{"compound": "rhombohedral GaIn4PAs4", "space_group": "R3m", "method": "GGA-PBEsol", "volume per atom [Å3/atom]": 26.5}
{"compound": "cubic PdNiSi", "space_group": "F-43m", "method": "PET-OMat-S (machine-learned potential)", "volume per atom [Å3/atom]": 14.1}
{"compound": "orthorhombic Al2Ga2As3P", "space_group": "Fmm2", "method": "GGA-PBE", "volume per atom [Å3/atom]": 22.9}
{"compound": "karrooite (Ti2MgO5)", "space_group": "Cmcm", "expt.": "volume 11.37 Å³/atom (diffraction)", "method": "rigid-ion Morse (force field)", "volume per atom [Å3/atom]": 11.7}
{"compound": "rhombohedral GeBiSbTe4", "space_group": "R3m", "method": "rVV10", "volume per atom [Å3/atom]": 33.4}
{"compound": "orthorhombic Zn3Se2S", "space_group": "Imm2", "method": "Stillinger-Weber (force field)", "volume per atom [Å3/atom]": 21.9}
{"compound": "Co6MoSi6", "space_group": "P6/mmm", "method": "GGA-PBE", "volume per atom [Å3/atom]": 11.6}
{"compound": "YZnAsO", "space_group": "P4/nmm", "method": "GGA-PBE", "volume per atom [Å3/atom]": 17.5}
{"compound": "monoclinic Al5YN6", "space_group": "C2/m", "method": "PET-OMat-S (machine-learned potential)", "volume per atom [Å3/atom]": 9.6}
{"compound": "PdNiGe2", "space_group": "P21/m", "method": "GGA-PBEsol", "volume per atom [Å3/atom]": 14.5}
{"compound": "AlInGa2Zn2O8", "space_group": "Pm", "method": "DFT-LDA", "volume per atom [Å3/atom]": 10.7}
{"compound": "orthorhombic NiPtSi2", "space_group": "Pmc2_1", "method": "r2SCAN+rVV10", "volume per atom [Å3/atom]": 13.4}